Simulation summary

compound	symmetry	functional	volume [Å³/atom]	lab value
Cd2SeS	P-4m2	SCAN	26.9	-
tetragonal SiGe3	#115	GGA-PBEsol	22.2	-
tetragonal table salt (NaCl)	#139	GGA-PBE	23.1	NaCl (Fm-3m): volume 21.99 Å³/atom (293 K, diffraction)
tetragonal PZT 50/50 (Pb2ZrTiO6)	#99	SevenNet-l3i5+D3(BJ) (machine-learned potential)	13.9	-